At the DFT (r2SCAN) level, WTi<sub>3</sub>O<sub>8</sub> (C2/m) (-1% biaxial strain in the (001) plane) shows a cell volume per atom of 10.7 Å3/atom.
According to DFT (PBEsol), Al<sub>3</sub>PAs<sub>2</sub> (Imm2) (+2% uniaxial strain along [010], other dimensions held) has an average distance from each atom to its closest neighbor of 2.416 Å, a shortest Al nearest-neighbour distance of 2.394 Å and a maximum first-shell bond length around aluminum of 2.481 Å.
At the DFT (PBE) level, Mg<sub>3</sub>ZnO<sub>4</sub> (Pm-3m) (-3% uniaxial strain along [111]) shows a cell volume per atom of 9.6 Å3/atom.
At the MACE-MPA-0 (machine-learned potential) level, CaLiNiP<sub>2</sub> (I-4m2) shows a cell volume per atom of 15.3 Å3/atom.
According to DFT (PBE), RbPb<sub>2</sub>O<sub>6</sub>I (Fm-3m) has a formation energy of -0.71 eV atom⁻¹.
According to DFT (r2SCAN), AlN (+3% biaxial strain in the (0001) plane, other dimensions held) has a calculated lowest direct bandgap of 4.203 eV. Measurements on unstrained AlN (2H, P63mc) find a band gap of 6.2 eV (direct).
At the revTPSS level, Sn (Fm-3m) shows a cell volume per atom of 26.1 Å3/atom. As measured, Sn (I41/amd) has a volume of 27.05 Å³/atom (diffraction).
According to DFT (PBE), KAgO (R3m) has a theoretical density of 4.399 g/cm3, an average distance from each atom to its closest neighbor of 2.481 Å, a lattice parameter along the a axis of 4.067 Å and a lattice parameter c of 51.54 Å. In experiments on KAgO (tetragonal, I-4), the density is 4.01 g/cm³ (directly measured density).
At the r²SCAN+rVV10 level, CoAl<sub>3</sub> (P4/mmm) (+2.4% biaxial strain in the (001) plane) shows an electronic density of states near the Fermi level (within about 0.2 eV) of 0.458 states/eV per atom, a mean Fermi velocity ⟨v<sub>F</sub>⟩ of 5.628 10⁵ m/s and a mean in-plane stress σ<sub>∥</sub> (positive = tensile) of 4.682 GPa.
According to DFT (r2SCAN), In<sub>3</sub>Al<sub>3</sub>N<sub>4</sub>P<sub>2</sub> (P3m1) (at 6 GPa) has a lattice parameter along the a axis of 3.463 Å, a lattice parameter c of 17.64 Å, a theoretical density of 4.927 g/cm3, an average distance from each atom to its closest neighbor of 2.083 Å, a shortest P nearest-neighbour distance of 2.234 Å and a maximum first-shell bond length around phosphorus of 2.394 Å.
According to PET-MAD-S 1.6+D3(BJ) (machine-learned potential), Mo<sub>4</sub>S<sub>5</sub>Se<sub>3</sub> (Cm) (-2.4% biaxial strain in the (100) plane) has an energy difference ΔE with respect to the unstrained lattice of 18.09 meV/atom and a mean in-plane stress σ<sub>∥</sub> (positive = tensile) of -6.432 GPa.
According to DFT (PBEsol), TaGe (Fm-3m) (on the lattice of HfGe) has a bulk modulus K of 105 GPa.
According to DFT (PBE), YScInN<sub>3</sub> (I4mm) has a cell volume per atom of 13.2 Å3/atom.
At the MACE-MPA-0 (machine-learned potential) level, a 2D sheet of GeSSe shows a lowest Γ-point phonon frequency excluding acoustic modes (imaginary reported as negative) of 122.9 cm-1.
At the DFT (PBE) level, Pb<sub>6</sub>SeS<sub>5</sub> (C2/m) (-0.75% biaxial strain in the (010) plane) shows an energy difference ΔE with respect to the unstrained lattice of 1.012 meV/atom and a mean in-plane stress σ<sub>∥</sub> (positive = tensile) of -0.752 GPa.
According to LAK, SnSiO<sub>4</sub> (P2) (-4.5% uniaxial strain along [010]) has an average electron effective mass of 0.45 m₀.